Simulation summary

| Formula | Space group | Case | Method | Remark | Maximum zone-center phonon frequency (no LO-TO splitting) [1/cm] | observed |
|---|---|---|---|---|---|---|
| Sc₂TiN₃ | No. 71 | on the lattice of Sc2ZrN3 | r2SCAN meta-GGA | without LO-TO splitting | 530 | - |
| CaAg₂In | No. 225 | at 4.5 GPa | DFT-LDA | without LO-TO splitting | 232 | - |
| magnesite (MgCO3) | R-3c | -3% uniaxial strain along [1-100] | DFT (PBEsol) | without LO-TO splitting | 1462 | unstrained MgCO3 (R-3c): highest zone-centre phonon 1446 cm⁻¹ (single crystal, Raman) |
| ordered Hg₀.₂Zn₀.₈Te | No. 119 | - | Stillinger-Weber (force field) | without LO-TO splitting | 276 | - |
| CaBi₂HfO₆ | No. 146 | at 6 GPa | r2SCAN meta-GGA | without LO-TO splitting | 686 | - |
| AgCu₅ | No. 123 | +0.75% uniaxial strain along [110] | PET-OMAD-S (machine-learned potential) | without LO-TO splitting | 245 | - |
| ordered Ga₀.₂₅Al₀.₇₅As₀.₂₅Sb₀.₇₅ | No. 156 | +1.2% uniaxial strain along [0001] | r2SCAN meta-GGA | without LO-TO splitting | 348 | - |
| Mg₃La | No. 221 | - | r2SCAN meta-GGA | without LO-TO splitting | 199 | - |